First-principles data

ThNCl in P4/nmm by HSE06 hybrid DFT → ΔH_f -2.28 eV atom⁻¹
Ir2P in Fm-3m by DFT (PBE) → ΔH_f -0.40 eV atom⁻¹
CrVS₃ (chromium vanadium sulfide) in No. 182 by a test of r2SCAN's magnetic order (no splitting calculated) → average altermagnetic splitting ⟨ΔE⟩ from HSE06 0.000 eV
intermetallic Ho₅In₃ in No. 97 by r2SCAN meta-GGA → V/N 28.0 Å³ per atom
LiMnVO₄ (lithium manganese vanadium oxide) in No. 63 by r2SCAN meta-GGA → theoretical density 3.76 g/cc, signed distance to the hull of all other phases (positive above) -10 meV per atom, crystal binding energy relative to isolated atoms 5.42 eV atom⁻¹
Fe₆OF₁₁ in No. 38 by r2SCAN+U → ΔH_f -2.45 eV atom⁻¹
KFeSe₂ (potassium iron selenide) in No. 15, transition: Néel by r2SCAN linear response, mean field → molecular-field Néel point from a linear-response calculation 1737 K
double perovskite Ba₂CoWO₆ by HSE06 hybrid DFT → highest magnetic moment on any atom 2.66 μ_B, magnetisation μ_0M 0.00 T; vs experiment: ordered moment 2 μB (for Co, at 2 K, by neutron diffraction, on a powder), saturation moment per atom 0.21 μB (in a saturating field, 1.6 K, pulsed-field magnetization)
Fe₂H (iron hydride) in No. 58 by DFT (PBE) → V/N 8.0 Å³ per atom
KMgH₃ (potassium magnesium hydride) in No. 221 by r2SCAN meta-GGA → theoretical density 1.73 g/cc, signed distance to the hull of all other phases (positive above) -17 meV per atom, crystal binding energy relative to isolated atoms 2.27 eV atom⁻¹
Na5B3O6(C2O4) in P-1 by r2SCAN meta-GGA → ΔH_f -1.98 eV atom⁻¹
Na₂Mg(SeO₄)₂·2H₂O in No. 2 by r2SCAN+rVV10 → V/N 10.6 Å³ per atom
Na₂LiFe₂O₅ (sodium lithium iron oxide) in No. 1 by r2SCAN meta-GGA → V/N 12.0 Å³ per atom
MnO₂ (manganese dioxide) in No. 10 by r2SCAN+U → theoretical density 4.85 g/cc, signed distance to the hull of all other phases (positive above) 17 meV per atom; vs experiment: MnO2 (tetragonal, P42/mnm): density 5.08 g/cm³ (298 K)
LiCo₂SnO₆ (lithium cobalt tin oxide) in No. 12 by DFT (PBE) → V/N 11.9 Å³ per atom
MgCoCr4O8 in F-43m by r2SCAN+U → theoretical density 4.79 g/cc, signed distance to the hull of all other phases (positive above) 1 meV per atom
GaGe2 in P42/ncm by r2SCAN meta-GGA → ΔH_f 0.15 eV atom⁻¹
monoclinic lithium metavanadate by r2SCAN+U → oxidative decomposition voltage relative to lithium metal 3.99 V, reduction limit V_red (vs. Li) 3.51 V, first-step Li extraction capacity 169 mAh/g, gravimetric lithium storage capacity in the initial reduction step 84 mAh/g
KAg₄Br₅ (potassium silver bromide) in No. 20 by r2SCAN+rVV10 → theoretical density 5.68 g/cc, crystal binding energy relative to isolated atoms 2.80 eV atom⁻¹
RbMn4As3 in P4/mmm by r2SCAN+rVV10 → highest magnetic moment on any atom 3.94 μ_B, magnetisation μ_0M 0.00 T, E(lowest non-FM order) − E(FM) -393 meV per magnetic atom
NbVO₄ (niobium vanadium oxide) in No. 82 by r2SCAN+rVV10 → theoretical density 5.24 g/cc, signed distance to the hull of all other phases (positive above) 11 meV per atom, crystal binding energy relative to isolated atoms 6.70 eV atom⁻¹
Li₉Ni₄Ti₃O₁₆ (lithium nickel titanium oxide) in No. 160 by r2SCAN+U → ΔH_f -2.18 eV atom⁻¹
C₂H₄O₂Se₂ in No. 4 by r2SCAN+D4 → ΔH_f -0.37 eV atom⁻¹
Cr₃SiN in No. 63 by r2SCAN meta-GGA → magnetic moment 0.00 μB/atom
AgLa₂CuSe₄ (silver lanthanum copper selenide) in No. 4 by r2SCAN meta-GGA → ΔH_f -1.54 eV atom⁻¹
Rb2SnI4 in Cmce by r2SCAN+rVV10 → computed E_gap 1.22 eV
intermetallic ReIr₃ in No. 148 by r2SCAN meta-GGA → rigidity modulus 228 GPa, E 573 GPa
Li₂ZrTeO₆ in No. 146 by DFT (PBE) → bulk modulus 123 GPa
AgBiF₄ (silver bismuth fluoride) in No. 141 by r2SCAN meta-GGA → magnetic moment 0.00 μB/atom
Ba₄SbI₅ in No. 65 by r2SCAN+rVV10 (remark: the crystal is unstable) → reaction energy for loss of iodine as a solid 2.33 eV atom⁻¹
FeNbO₄ (iron(III) niobate) in No. 113 by r2SCAN+U → ΔH_f -2.45 eV atom⁻¹
Li6LaGe2 in P-3m1 by r2SCAN+rVV10 → ΔH_f -0.40 eV atom⁻¹